| Compound | Space group | System | Theory | Remark | Result | measured |
|---|---|---|---|---|---|---|
| beryllium silicon nitride (BeSiN₂) | P6̄m2, hexagonal | - | DFT (LDA) | - | density of states within about 0.2 eV of the Fermi level 0.116 states/eV per atom | - |
| AuCoIn | P6₃/mmc, hexagonal | - | DFT (PBEsol) | - | net moment 0.2 μB/atom | - |
| LiGa₂ | Fm3̄m, cubic | constrained to the AuGa₂ lattice | DFT (PBE) | - | lowest optical phonon at the zone centre (negative if imaginary) 82.52 cm⁻¹ | - |
| L12 NiAu3 | Pm-3m | -1.5% uniaxial strain along [110] | MACE-MPA-0 (machine-learned potential) | - | volume 16 Å³/atom | - |
| RbKPtI6 | F-43m | +1.5% uniaxial strain along [111] | HSE06@PBE | - | calculated band gap 1.0 eV | - |
| MnN | P63mc | -1% biaxial strain in the (0001) plane | CHGNet 0.3.0 (machine-learned potential) | - | energy relative to the unstrained cell 0.504 meV/atom; mean in-plane stress, positive in tension -0.933 GPa | - |
| NiZn | R-3m | - | SevenNet-l3i5 (machine-learned potential) | - | energy relative to the P4/mmm structure 103.8 meV/atom | - |
| Ba₂ZrTiO₆ | P4/mmm, tetragonal | -1% [001] uniaxial strain | DFT (r2SCAN) | - | lattice constant a 5.798 Å; lattice constant c 4.086 Å; density 6.163 g/cm³; mean distance to the nearest neighbour 2.184 Å; shortest distance from Ba to its first shell of neighbours 2.895 Å; longest distance from Ba to its first shell of neighbours 2.899 Å | - |
| Sr₂TiTaO₆ | P4/mmm, tetragonal | - | DFT (r2SCAN) | - | density of states within about 0.2 eV of the Fermi level 0.213 states/eV per atom | - |
| TiW5 | Cmmm | - | PBE+rVV10L | - | density of states within about 0.2 eV of the Fermi level 0.489 states/eV per atom | - |
| rutile-type silicon dioxide | - | - | DFT (PBE) | - | shear modulus (Hill average) 201.6 GPa; Young's modulus (Hill average) 484.2 GPa; elastic constant C11 391.4 GPa; elastic constant C12 164.4 GPa; elastic constant C13 176.3 GPa | shear modulus 220 GPa (stishovite), Young's modulus 536.16 GPa (stishovite, 298 K, isotropic aggregate average from single-crystal elastic constants), C11 453 GPa (stishovite (rutile structure), 298 K), C12 211 GPa (stishovite (rutile structure), 298 K), C13 203 GPa (stishovite (rutile structure), 298 K) |
| TiMoCSn | Pmm2 | at 6 GPa | DFT (LDA) | - | density of states within about 0.2 eV of the Fermi level 0.965 states/eV per atom | - |
| lead zirconate titanate 50/50 (Pb₂ZrTiO₆) | Amm2, orthorhombic | - | DFT (PBE) | - | volume 14 Å³/atom | - |
| clinopyroxene magnesium metagermanate | - | under 1.5 GPa pressure | DFT (PBE) | - | lattice constant a 9.704 Å; lattice constant b 9.032 Å; lattice constant c 5.223 Å; density 4.282 g/cm³; mean distance to the nearest neighbour 1.827 Å; shortest distance from Mg to its first shell of neighbours 2.036 Å | MgGeO3 (high clinopyroxene, C2/c): a = 9.59, b = 8.923, c = 5.155 Å (40 K, X-ray powder diffraction, on the paper's own axes); MgGeO3 (ilmenite, R-3) at ambient pressure: density 4.97 g/cm³ |
| MnFeCoIn | F4̄3m, cubic | - | DFT (r2SCAN) | doubtful: it includes the strain energy of another functional's geometry | energy of formation 0.2 eV/atom | - |
| rutile ruthenium oxide | - | (001) plane strained biaxially by -2.4% | GFN1-xTB (tight binding) | - | energy relative to the unstrained cell 10.71 meV/atom; mean in-plane stress, positive in tension -7.910 GPa | - |
| Ag6ScAl5O12 | P-31m | - | DFT (PBEsol) | - | mean electron mass 0.49 m_e | - |
| Zn₃SiTe | Pmmm, orthorhombic | - | DFT (LDA) | - | energy of formation 0.2 eV/atom | - |
| CoAu2Cu | C2/m | at 3 GPa | DFT (PBE) | - | density of states within about 0.2 eV of the Fermi level 0.928 states/eV per atom; spin polarisation near the Fermi level -70.22 %; largest spin moment on one atom 1.692 μB | - |
| cubic diamond (carbon) | - | -2% [001] uniaxial strain | GW (G₀W₀@PBEsol) | - | calculated band gap 4.9 eV | unstrained C (diamond, Fd-3m): band gap 5.5 eV (298 K) |
| SrPbTi2O6 | P4/mmm | - | DFT (LDA) | doubtful | hole mass (harmonic mean over directions) 1.409 m_e | - |
| SnSiC2 | P-4m2 | - | GW (G₀W₀@PBE) | - | calculated smallest direct gap 2.668 eV | - |
| Ba₂SbI | P4/mmm, tetragonal | - | DFT (PBE) | - | density of states within about 0.2 eV of the Fermi level 0.168 states/eV per atom; mean Fermi velocity 3.066 10⁵ m/s | - |
| MnNiPI | P3m1, trigonal | - | PET-OMat-S (machine-learned potential) | - | volume 19 Å³/atom | - |
| InGa₄AlN₆ | P3m1, trigonal | - | GFN1-xTB (tight binding) | - | volume 13 Å³/atom | - |
| Ru₅Rh | C2/m, monoclinic | (001) plane strained biaxially by +2.4% | PET-OMat-S (machine-learned potential) | - | volume 14 Å³/atom | - |
| AuSbAsI | R3m | - | AM05 | - | volume 27 Å³/atom | - |
| L12 PaIr₃ | - | (001) plane strained biaxially by -1.2% | DFT (r2SCAN) | - | density 20.27 g/cm³; mean distance to the nearest neighbour 2.839 Å; shortest distance from Pa to its first shell of neighbours 2.839 Å; longest distance from Pa to its first shell of neighbours 2.871 Å; strain normal to the (001) plane 1.050 % | - |
| CoMnO3 | R-3 | - | DFT (LDA) | - | net moment 0.0 μB/atom | saturation moment per atom 0.144 μB (ilmenite, extrapolated to 0 K and infinite field) |
| rhombohedral silver bismuth diselenide | - | - | revPBE+D3(BJ) | - | volume 24 Å³/atom | volume 24.77 Å³/atom (diffraction) |
| Pb4HgS4Se | Cm | - | PET-OMat-S (machine-learned potential) | - | energy of formation -0.5 eV/atom | - |
| NbTi₂S₆ | P3̄m1, trigonal | under 3 GPa pressure | r2SCAN+rVV10 | - | lattice constant a 3.361 Å; lattice constant c 16.66 Å; density 3.881 g/cm³; mean distance to the nearest neighbour 2.423 Å; mean distance from the Ti site to its 6 nearest neighbours 2.402 Å | - |